Q: What does hybrid DFT (HSE06) give for Rh2CoAl [Fm-3m]?
A: The theoretical E_g is 0.00 eV.

Task: estimate the HISS+SOC result for the (100) surface plane of RuPS [P2_1/c] (5.3 Å film).
Answer: theoretical E_g 0.67 eV

Task: estimate the hybrid DFT (HSE06) result for the (110) surface plane of AuAgIn [I4mm] (7.6 Å film).
Answer: theoretical E_g 0.00 eV

Q: What does DFT-PBEsol give for orthorhombic CsPbBr3?
A: The theoretical E_g is 2.75 eV.

Task: estimate the HISS result for a two-dimensional crystal of W4SnS10 [Cm] (2 layers).
Answer: theoretical E_g 0.20 eV

Task: estimate the HSE06@PBE result for trigonal K2GeF6.
Answer: theoretical E_g 8.46 eV

Q: What does hybrid DFT (HSE06) give for MgYNiCu [F-43m]?
A: The theoretical E_g is 0.00 eV.

Task: estimate the hybrid DFT (HSE06) result for La2PdIn2 [C2/m].
Answer: theoretical E_g 0.00 eV

Q: What does hybrid DFT (HSE06) give for the (001) surface plane of Ca2GeS4 [Fddd] (11.3 Å film)?
A: The theoretical E_g is 3.29 eV.

Q: What does HSEsol give for the (11-20) surface plane of Ti3AsSe3 [P6_3/m] (9.8 Å film)?
A: The theoretical E_g is 0.00 eV.

Experimentally, V2O5 (Pmmn) has an optical gap of 2.31 eV (powder, diffuse reflectance).
Q: What does hybrid DFT (HSE06) give for alpha-V2O5 [Pmmn] (remark: doubtful: it relaxed to a cell whose proportions differ from the given one's by over 8%)?
A: The theoretical E_g is 3.73 eV.

Task: estimate the hybrid DFT (HSE06) result for HfPtNiIn [F-43m].
Answer: theoretical E_g 0.00 eV